r2SCAN+U+rVV10 predicts that O'3-NaNiO2 (space group C2/m) has a maximum atomic magnetic moment μ_max of 0.99 μB, a saturation magnetic polarisation Js of 0.00 T and an E(lowest non-FM order) − E(FM) of -4 meV per magnetic atom. Experimentally, NaNiO2 (C2/m) has an ordered moment of 1 μB (monoclinic Jahn-Teller distorted layered structure, powder, for Ni, neutron diffraction).

r2SCANh predicts that cubic GeSi26C27 (space group F-43m) has a bandgap calculated with spin–orbit coupling (SOC) of 2.29 eV, a mass per unit volume of 3.35 g/cm³ and a decomposition energy ΔEd (compound minus competing phases) of 15 meV per atom.

DFT-r2SCAN predicts that trigonal Na8Tl7Ni8GaF48(11-20) (space group P312) has a surface energy σ of 1.11 J m-2.

DFT-r2SCAN predicts that monoclinic bismuth mercury cadmium oxide BiHg8Cd7O16(010) (space group C2/m) has a WF of 3.62 eV.

DFT-r2SCAN predicts that orthorhombic Mg2Pt2Ga intermetallic (space group Immm) has a ΔE for the lowest-energy site swap of two unlike atoms of 0.88 eV.

the study of a defect (r2SCAN, against HSE06's band edges) predicts that a Ge atom occupying a S lattice site in rhombohedral ordered Cd0.8Zn0.2S (space group R3m) has a defect formation enthalpy at mid-gap EF under the growth conditions most favourable to the defect of 2.23 eV.

r2SCAN+rVV10 predicts that tetragonal silver cadmium gallium selenide AgCd2GaSe4(001) (space group I-42m) has a surface energy σ of 0.55 J m-2.

DFT-r2SCAN gives orthorhombic silver cadmium indium sulfide Ag2CdIn2S5 (space group C2221) (elements: metals) a ΔE for the lowest-energy site swap of two unlike atoms of 0.29 eV.